Q: What does r²SCAN give for Co incorporated on the Mn sublattice in Sc2MnRh5B2 (space group P4/mbm) (1 out of 4) (remark: not the ground state)?
A: The D(E) averaged from about 0.4 eV below to about 0.4 eV above EF is 0.354 states/eV per atom, the DOS spin polarization near EF is 17.64 %, the net spin magnetisation per cell is 16.33 μB and the maximum local spin moment is 4.088 μB.

Q: What does optB86b-vdW give for Cu2SnTe3 (space group Cm)?
A: The D(E) averaged from about 0.4 eV below to about 0.4 eV above EF is 0.230 states/eV per atom.

Task: estimate the HSE06 result for TaIrGe (space group P-43m).
Answer: theoretical band gap Eg 0.00 eV
When TaIrGe (cubic half-Heusler (LiAlSi-type), F-43m) is measured, the band gap is 1.64 eV (ceramic, 300 K, UV-vis diffuse reflectance).

Task: estimate the HSE06 result for the (001) surface of PtCu5Zn6 (space group Immm) (5.7 Å film).
Answer: vacuum work function 4.30 eV